Task: estimate the r2SCAN+SOC result for Zn<sub>4</sub>ZrBi<sub>2</sub>As<sub>2</sub> (P4/mmm).
Answer: mean atomic volume 23.2 Å³ per atom

Task: estimate the DFT (PBEsol) result for SrB6 (Pm-3m).
Answer: mean atomic volume 10.4 Å³ per atom

Q: What does rev-vdW-DF2 give for rutile iridium oxide?
A: The mean atomic volume is 10.7 Å³ per atom.
Experimentally, it has a volume of 10.68 Å³/atom (diffraction).

Task: estimate the PBE+D3(BJ) result for PVSe<sub>2</sub>Te<sub>2</sub> (P2/m).
Answer: mean atomic volume 22.4 Å³ per atom

Task: estimate the SevenNet-l3i5 (machine-learned potential) result for Pb<sub>3</sub>HfTi<sub>2</sub>O<sub>9</sub> (Cmmm).
Answer: mean atomic volume 13.2 Å³ per atom

Q: What does DFT (PBEsol) give for Al2SnO5 (Cmcm) (+1.6% biaxial strain in the (001) plane)?
A: The mean atomic volume is 11.2 Å³ per atom.

Task: estimate the PBEsol+D3(BJ)+SOC result for SbTaC<sub>2</sub> (R3m).
Answer: mean atomic volume 17.2 Å³ per atom

Q: What does CHGNet 0.3.0 (machine-learned potential) give for CaCeFe<sub>2</sub>O<sub>6</sub> (R32) (at a pressure of 8 GPa)?
A: The mean atomic volume is 11.2 Å³ per atom.

Q: What does DFT (PBE) give for SnSi2Ge3 (I-4m2)?
A: The mean atomic volume is 24.3 Å³ per atom.

Q: What does DFT (PBEsol) give for Ga2AlBAs4 (P3m1) (-3% uniaxial strain along [1-100])?
A: The mean atomic volume is 20.0 Å³ per atom.

Task: estimate the revPBE result for InF3 (R-3c).
Answer: mean atomic volume 16.1 Å³ per atom
Measurements on it find a volume of 15.19 Å³/atom (diffraction).

Q: What does DFT (PBE) give for CuPt-ordered Ga<sub>0.5</sub>Al<sub>0.5</sub>As (R3m) (-1.5% strain applied along the [0001] axis)?
A: The mean atomic volume is 23.6 Å³ per atom.